Simulation summary

AcMgI5 [P2/m]; HSE06; computed E_gap: 2.8 eV
Pr2Ir6B4H [Amm2], treated as non-magnetic; r2SCAN (remark: 4f levels left out); computed E_gap: 0.0 eV
Cs2SnBr2Cl4 [I4/mmm], start: r²SCAN; GW (G0W0@r2SCAN); computed E_gap: 4.6 eV
Ce2N2Te [I4/mmm]; r2SCAN; computed E_gap: 0.8 eV
RbTlTa2O6 [Imma]; HSE06; computed E_gap: 2.2 eV
half-Heusler titanium nickel stannide; HSE06; computed E_gap: 0.6 eV
NaNdTiO4 [P4/nmm]; HSE06 (remark: 4f levels left out); computed E_gap: 4.3 eV
Th3O4NF [P3m1]; HSE06; computed E_gap: 4.4 eV
Sr3Ga2O5I2 [I4/mmm]; r2SCAN+rVV10; computed E_gap: 1.7 eV
LuAuO4 [Cmmm]; r2SCAN+rVV10; computed E_gap: 0.1 eV
CsPdPtGe2 [I4mm]; r2SCAN+rVV10; computed E_gap: 0.0 eV
TlAlO2 [C2221]; HSE06; computed E_gap: 3.8 eV
Sc2Ir2Al [C2/c]; r2SCAN; computed E_gap: 0.0 eV
rock-salt mercury oxide [Fm-3m]; PBE; computed E_gap: 0.0 eV; vs observed: HgO (Pnma): band gap = 1.9 eV (powder)
NiAsP [Pbca]; r2SCAN; computed E_gap: 0.0 eV
TlGaF6 [P312]; HSE06; computed E_gap: 4.6 eV